DFT results

r2SCAN+rVV10 gives HgAlBr4 in P-1, triclinic a volume per atom of 30.7 Å³/atom.

r2SCAN gives the random-alloy phase of Nb3Te0.5Sb0.5 in Pm-3n, cubic a volume per atom of 18.3 Å³/atom.

r2SCAN gives a randomly mixed alloy of Ca₀.₇₅₄Ba₀.₂₄₆O in #225 a volume per atom of 15.7 Å³/atom.

r2SCAN+U gives the random-alloy phase of (Ni0.25Mg0.75)2GeO4 in Fd-3m, cubic a volume per atom of 10.0 Å³/atom.

r2SCAN predicts that the random-alloy phase of Pb0.25Ir0.75O2 in P4_2/mnm, tetragonal has a volume per atom of 11.5 Å³/atom.

r2SCAN+rVV10 gives the random-alloy phase of CdSSe (25% Se) in P6_3mc, hexagonal a volume per atom of 25.8 Å³/atom.

r2SCAN gives InGa3O6 in P-1 a volume per atom of 11.4 Å³/atom.

r2SCAN+rVV10 gives the random-alloy phase of (Sb0.875Rh0.125)2Se3 in P1, triclinic (remark: The cell didn't keep the structure that is given, since its atoms moved up to 1.3 Å from their sites, so its values are those of a distorted form) a volume per atom of 27.3 Å³/atom.

r2SCAN+rVV10 predicts that 2H-VS2 has a volume per atom of 17.6 Å³/atom.

r2SCAN predicts that NbN in Fm-3m has a volume per atom of 10.7 Å³/atom. Experiment gives it a volume of 10.57 Å³/atom (diffraction).

r2SCAN predicts that Mn5Si3-type Ti5Si3 has a volume per atom of 15.3 Å³/atom. In the lab, it shows a volume of 15.57 Å³/atom (diffraction).

r2SCAN+rVV10 predicts that C5H4N2O7U in P2_1/c, monoclinic has a volume per atom of 10.5 Å³/atom. Experimentally, it has a volume of 10.89 Å³/atom (173 K, diffraction).

r2SCAN gives V9Te8 in P1, triclinic a volume per atom of 23.2 Å³/atom.

r2SCAN gives Ba2NiO4 in I4/mmm, tetragonal a volume per atom of 14.6 Å³/atom.

r2SCAN+U+rVV10 gives Mn(AsF6)2 in P-1, triclinic a volume per atom of 12.2 Å³/atom.

r2SCAN+rVV10 gives the random-alloy phase of GaAlSb (62.2% Ga) in F-43m, cubic a volume per atom of 28.7 Å³/atom.